DFT results

As measured, bulk SrO (NaCl structure, Fm-3m) has a smallest direct gap of 5.79 eV (2 K, at X). When the (110) surface of rock-salt SrO [Fm-3m] (3.6 Å film) is calculated with HSE06@PBE, the computed smallest direct gap is 3.184 eV.

When an isolated sheet of BN (boron nitride) [P6̄m2] (2L) is calculated with rev-vdW-DF2, the cleaving energy is 0.38 J m⁻².

We ran DFT-LDA on a neutral O vacancy defect (site 1 of 3) in SiO₂ (silicon(IV) oxide) [Imma] (36-atom host supercell, O-rich regime) (remark: doubtful: it includes the strain energy of another functional's geometry) and found that its E_f is 5.67 eV.

When Ga₄AlPAs₄ [Cm] is calculated with DFT (PBEsol), the lattice parameter a is 13.17 Å, the b lattice parameter is 3.973 Å and the length of lattice vector c is 9.730 Å.

When Zn₄TeSe₃ [P4̄3m] is calculated with DFT (PBE), the heat of formation is -0.63 eV per atom.

When Zr3Si2 [P4/mbm] is calculated with DFT-LDA, the volume is 17.8 A^3/atom.

We ran MACE-MPA-0 (machine-learned potential) on a neutral Si antisite on the Nb site in NbSiC₂ [P3m1] (relative to the pure elements, supercell of 36 atoms) and found that its E_f is 0.00 eV.

Measurements on GeS (Pnma) find an electron affinity of 4.11 eV (photoemission ionisation energy minus band gap). When an isolated sheet of α-germanium(II) sulfide (2L) is calculated with DFT-LDA, the conduction band minimum below the vacuum level is 3.62 eV.

When HfV2H4 [I41/a] is calculated with DFT-LDA (remark: doubtful: it includes the strain energy of another functional's geometry), the heat of formation is -0.47 eV per atom.

When ZrP₂S₆ [P4₂/m] is calculated with BLYP (remark: doubtful: it includes the strain energy of another functional's geometry), the heat of formation is -0.64 eV per atom.

We ran MACE-MPA-0 (machine-learned potential) on a neutral Mg vacancy defect in MgZnSiO₄ [Imma] (relative to the pure elements, supercell of 28 atoms) and found that its E_f is 7.23 eV.

When a neutral Cl vacancy defect in a sheet of Cu₂WP₂Cl₂ (relative to the pure elements, supercell of 28 atoms) is calculated with DFT (PBEsol), the E_f is 3.00 eV.

We ran rev-vdW-DF2 on a neutral Ge antisite on the Se site (site 4 of 4) in a sheet of GeSb₂Se₄ (28-atom supercell) (remark: doubtful) and found that its WF is 5.16 eV.

We ran PBEsol+U on a neutral Cr vacancy defect in AuCrO₂ [C2/m] (32-atom supercell) (remark: doubtful: the moment doesn't fit the electron count, so bands are partly filled on this k-mesh) and found that its total spin moment ms of the cell is 1.551 Bohr magnetons and its largest local spin magnetic moment μ_spin is 2.964 Bohr magnetons.

When Ta₅NbC₂N₄ [Imm2] is calculated with DFT (PBE), the volume is 11.8 A^3/atom.

In the lab, SbSeI (Pnma) shows a band gap of 1.61 eV (SbSI type). When SbSeI [Pnma] is calculated with r2SCAN+D3(BJ), the computed widest band gap in the vicinity of the Fermi level is 1.674 eV and the computed HOMO-LUMO energy gap ΔEHL is 1.674 eV.